We ran r2SCAN on ZnAgSrSi2 in I-4m2 and found that its cell volume per atom is 19.6 A^3/atom.
When Pb2CaSbBr2Cl in P4/mmm is calculated with LDA, the lowest ω_opt(Γ) (< 0 if imaginary) is 15.78 1/cm.
When BeZn4Se2Te3 in Cm is calculated with GW (G0W0 from HSE06), the calculated band gap Eg is 2.69 eV.
We ran MACE-MPA-0 (machine-learned potential) on Co2HfGa in P4/mmm (-3% biaxial strain in the (001) plane) and found that its cell volume per atom is 13.3 A^3/atom.
We ran PET-OMat-S+D3(BJ) (machine-learned potential) on ordered In0.75Ga0.25Se0.75S0.25 in R3m and found that its cell volume per atom is 27.3 A^3/atom.
When Ti3Co2Cu in P4/mmm is calculated with PBEsol, the net spin moment is 0.11 μB/atom.
We ran r2SCAN-L on SnCuY in P6_3mc and found that its cell volume per atom is 21.6 A^3/atom.
We ran r2SCAN on Na2MgSnSe4 in I-4 (at 1 GPa) (remark: without LO-TO splitting) and found that its ω_max(Γ) is 314 1/cm.
When cubic perovskite BaSiO3 is calculated with rigid-ion Morse (force field), the cell volume per atom is 11.3 A^3/atom.
When BaGd2O3 in P-3m1 is calculated with r2SCAN (remark: not the ground state), the density of states N(E) averaged over approximately EF ± 0.2 eV is 0.421 states/eV per atom, the spin polarisation near the Fermi level is -21.89 %, the GH is 65.20 GPa, the Hill-averaged Young's modulus is 160.0 GPa, the elastic modulus C11 is 178.9 GPa and the elastic modulus C12 is 40.06 GPa.
We ran evGW0@r2SCAN on Zr3GeO8 in P-43m (lattice fixed to that of Zr3SnO8) and found that its calculated Eg (direct) is 5.805 eV.
We ran r2SCAN+D3(BJ) on BeRbK3As2 in R3m and found that its cell volume per atom is 34.4 A^3/atom.
When InAl4P5 in R3m is calculated with HSEsol, the calculated Eg (direct) is 2.811 eV and the directional harmonic mean hole mass ⟨1/mh*⟩⁻¹ is 0.365 m_e.
When Ag4Cu4BiSb3 in P-43m is calculated with PBEsol, the B0 is 92 GPa.
When InLiSSe in I2_12_12_1 is calculated with SCAN+rVV10, the electron effective mass is 0.27 m_e.
When Pb2PtCaO6 in Cmmm (uniaxial [100] strain of +4.5%) is calculated with PBEsol (remark: without LO-TO splitting), the ω_max(Γ) is 592 1/cm.
We ran SevenNet-0 (machine-learned potential) on Tl2LaKI6 in R3 and found that its B0 is 9 GPa.
When Fe2LuLaO6 in R32 is calculated with PET-OMat-S (machine-learned potential) (remark: doubtful: the cell and its end members may not have kept one structure), the energy of mixing ΔE_mix (reference states: LaFeO3 and LuFeO3, both in space group R-3c) is 15.91 meV per atom.
When Cu3Al2Mo3 in P-4m2 is calculated with r2SCAN, the crystallographic density Dx is 7.932 g/cm3, the mean nearest-neighbour (NN) spacing is 2.616 Å, the lattice parameter a is 3.889 Å, the unit-cell parameter c is 7.369 Å and the average distance from the Al site to its 12 nearest neighbors is 2.703 Å.
We ran MACE-MPA-0+D3(BJ) (machine-learned potential) on HfAl2PbSe6 in R-3 and found that its B0 is 42 GPa.
We ran PBE0 on ordered In0.75Ga0.25P0.75Sb0.25 in R3m (ε = +3% along [1-100], all other strain components zero) and found that its calculated band gap Eg is 1.11 eV.
We ran HISS on Mo3As in Pm-3n (lattice fixed to that of Nb3As) (remark: doubtful; without LO-TO splitting) and found that its ω_max(Γ) is 204 1/cm.
When InNi4Sb in C2/m (lattice fixed to that of Ni4AgSb) is calculated with r2SCAN+rVV10, the density of states N(E) averaged over approximately EF ± 0.2 eV is 0.612 states/eV per atom.
We ran PBEsol on Ga2SbS in C2/m and found that its lattice parameter a is 6.532 Å, its cell length b is 3.764 Å, its unit-cell parameter c is 6.952 Å, its crystallographic density Dx is 6.006 g/cm3, its mean nearest-neighbour (NN) spacing is 2.682 Å and its average distance between S and its 6 nearest neighbours is 2.637 Å.
We ran MACE-MPA-0 (machine-learned potential) on Sn3Ag2Ba in P6/mmm and found that its cell volume per atom is 27.8 A^3/atom.
We ran HSE06 on L11 CuAu and found that its density of states N(E) averaged over approximately EF ± 0.2 eV is 0.231 states/eV per atom and its mean Fermi velocity ⟨vF⟩ is 14.14 10⁵ m/s.
When BiSeO in I4/mmm is calculated with PBEsol (remark: doubtful: the gap is so narrow that the bands may be inverted), the electron effective mass is 0.25 m_e.
When PbCuPtMg in F-43m is calculated with PET-OMAD-S (machine-learned potential), the cell volume per atom is 17.4 A^3/atom.
We ran r2SCAN+SOC on ordered In0.2Al0.8As0.4P0.6 in R3m and found that its enthalpy of formation is -0.61 eV atom⁻¹.
When CsWBr6 in R-3m (+1.5% biaxial strain in the (0001) plane) is calculated with r2SCAN (remark: without LO-TO splitting), the ω_max(Γ) is 229 1/cm.
When CdCa2Sr in P4mm is calculated with PBEsol (remark: doubtful), the mean Fermi velocity ⟨vF⟩ is 3.319 10⁵ m/s.
When pyrite-type ZnO2 is calculated with SCAN+rVV10, the calculated band gap Eg is 2.74 eV. In the lab, ZnO2 (Pa-3) shows a band gap of 4.5 eV (nanostructure, optical measurement).